Computed values

When TlAlF6 [P4122] is calculated with DD-r2SCANH with spin-orbit coupling, the minimum direct energy gap less the fundamental gap with the dielectric-dependent hybrid DD-r²SCANH is 0.00 eV. When Li3PdH7 [Cm] is calculated with r2SCAN, the ρ is 2.12 g/cc and the formation energy with respect to competing phases is 96 meV atom⁻¹. We ran r2SCAN on TiCu3 [Pmmn] and found that its computed VBM–CBM gap is 0.00 eV. We ran r2SCAN+rVV10 on Na2SiO3 [Cmc21] and found that its ρ is 2.68 g/cc, its formation energy with respect to competing phases is -52 meV atom⁻¹ and its cohesive energy of the solid is 5.19 eV per atom. In the lab, Na2SiO3 (Cmc21) shows a density of 2.61 g/cm³ (orthorhombic, 293 K). When Sr2CoCrO5 [Pmc21] is calculated with r2SCAN+U, the volume per atom is 12.9 A^3/atom. When zinc-blende CoO is calculated with PBE, the formation enthalpy is -0.72 eV per atom. In the lab, CoO (Fm-3m) shows a formation enthalpy of -237.9 kJ/mol. We ran r2SCAN on Yb2CuAgSb2 [P3m1] (treated as non-magnetic) and found that its bulk modulus B0 is 64 GPa. When TiPt2 [Cmmm] is calculated with PBE, the formation enthalpy is -0.87 eV per atom. We ran r2SCAN+rVV10 on Sr2Ni5O12 [P-1] (treated as non-magnetic) and found that its ρ is 4.80 g/cc and its cohesive energy of the solid is 4.75 eV per atom. When HoPd4Au2Tl [I4/mmm] is calculated with vdW-DF3-opt2, the formation enthalpy is -0.54 eV per atom. We ran r2SCAN on MgTaNb [Cmme] and found that its magnetization M is 0.00 μB/atom. We ran r2SCAN on PbPdF4 [I4/mcm] and found that its bulk modulus B0 is 75 GPa. We ran r2SCAN+rVV10 on Li2PtBr5 [P-1] and found that its computed VBM–CBM gap is 0.59 eV. We ran r2SCAN on W2Be10C7 [R3m] and found that its volume per atom is 7.5 A^3/atom. We ran PBE on Zr2Au [I4/mmm] and found that its magnetization M is 0.00 μB/atom. We ran r2SCAN+rVV10 on W2Te3Se [P-1] and found that its formation enthalpy is -0.23 eV per atom.